[SevenNet-0 (machine-learned potential)] rhombohedral Cd3MgTe5Zn (R3m), (11-20) slab, 9.0 Å slab: E_surf = 0.18 J/m^2
[PBE+D3] Sn2S3Se (Pm), sheet, 2 layers (remark: doubtful): ionization potential (IP) = 6.43 eV
[PBE] tetragonal N8Si5Zr (I-4), neutral N self-interstitial, relative to the pure elements, supercell of 28 atoms: formation energy = 2.66 eV
[LDA (VWN)] rhombohedral ReRu (R-3m): density of states within about 0.2 eV of the Fermi energy = 0.989 states/eV per atom, average electron speed at the Fermi level = 5.658 10⁵ m/s
[LDA] Ni2In3 (P-3m1), (0001) surface, 5.3 Å film: density of states within about 0.2 eV of the Fermi energy = 0.685 states/eV per atom
[PBE+D3(BJ)] Sn2GeS2Se4, As substituting for Se (site 1 of 4) in a sheet, 25% As (remark: doubtful): net spin magnetisation per cell = 0.000 μ_B, largest on-site spin moment = 0.000 μ_B
[PBE] MoTe4W, Te-site P (site 2 of 4) in a sheet, doped with 4.17% phosphorus: density of states within about 0.4 eV of the Fermi energy = 0.263 states/eV per atom
[r2SCAN] tetragonal Ta2Si (ditantalum silicide) (I4/mcm), (101) slab, 5.9 Å slab (remark: doubtful: it includes the strain energy of another functional's geometry): E_surf = 2.76 J/m^2
[PET-MAD-S 1.6 (machine-learned potential)] tetragonal GaSb (gallium antimonide) (P4/mmm): average volume per atom = 24.0 Å³ per atom
[LDA] trigonal Se (selenium) (P3121), neutral single vacancy, supercell of 27 atoms: mean outward NN displacement Δr around the defect = -0.107 Å, maximum change in position of a host atom = 0.201 Å
[r2SCAN] rhombohedral MnS (manganese(II) sulfide) (R-3m): a-axis length = 3.658 Å, c lattice constant = 8.913 Å
[HSE06@PBE] tetragonal CsF2K (P4/mmm), (110) slab, 8.8 Å slab: calculated band gap Eg = 6.23 eV
[WC] Te (tellurium), (001)-oriented slab, about 10 Å thick, with selenium in place of the outermost tellurium (remark: doubtful): density of states within about 0.2 eV of the Fermi energy = 0.712 states/eV per atom
[revPBE] R-phase BFO, Bi-site Pb, substituted fraction x = 1/6: calculated largest energy gap near the Fermi level = 0.479 eV, calculated energy of the lowest unoccupied state relative to the highest occupied state = 0.000 eV
[RPBE] trigonal Cd3MgO8Zn4 (P3m1): calculated largest energy gap near the Fermi level = 0.627 eV, calculated energy of the lowest unoccupied state relative to the highest occupied state = 0.627 eV
[PBE] tetragonal Pb2S3SeSn2 (P4/mmm) (remark: doubtful): Hill-averaged shear modulus GH = 29.14 GPa, Young's modulus (Voigt–Reuss–Hill average) = 73.71 GPa, Voigt-Reuss-Hill Poisson ratio ν_VRH = 0.265, longitudinal wave speed cL in a polycrystal = 3.768 km s⁻¹, polycrystalline transverse sound velocity = 2.132 km s⁻¹, θD from elastic constants = 236.0 K
[PBE] tetragonal NbNiSi (P42/mmc), (101) slab, 9.9 Å slab: average nearest-neighbor distance = 2.356 Å, height difference between the highest and lowest nuclei in the film = 8.267 Å, closest atom–atom distance = 2.199 Å
[r2SCAN] monoclinic InLu3N4 (C2/m), neutral In vacancy defect, supercell of 32 atoms: net spin magnetisation per cell = 1.04 μ_B, largest on-site spin moment = 0.157 μ_B
[PBEsol+D3] Ga3PAsSb (P3m1), (11-20) surface, 6.1 Å film: electron affinity = 4.77 eV
[HSE06@PBE] cubic lithium antimonide, (110) slab, 4.6 Å slab: calculated smallest direct gap = 1.027 eV; vs experiment: Li3Sb (Fm-3m): smallest direct gap 3.1 eV (film, optical)
[r2SCAN] triclinic CN7Zr8 (P-1), N-site O (site 2 of 4), substituted fraction x = 1/14: energy of substitution = -1.61 eV
[PBEsol] Pt2Cu2Te3S (I4/mmm): calculated band gap Eg = 0.00 eV
[PBEsol+D3] kyanite (Al2O5Si) (P-1), Al-site Ge (site 3 of 4), substituted fraction x = 1/8 (remark: doubtful): net spin magnetisation per cell = 0.500 μ_B, largest on-site spin moment = 0.180 μ_B
[r2SCAN+D3(BJ)] monoclinic Al8SSe7 (Pm), Se-site Sb (site 5 of 7), substituted fraction x = 1/14: a-axis length = 6.480 Å, unit-cell parameter b = 3.742 Å, c lattice constant = 16.45 Å, mean dopant-site bond length (CN = 3) = 2.624 Å, relative change in volume per atom = 0.973 %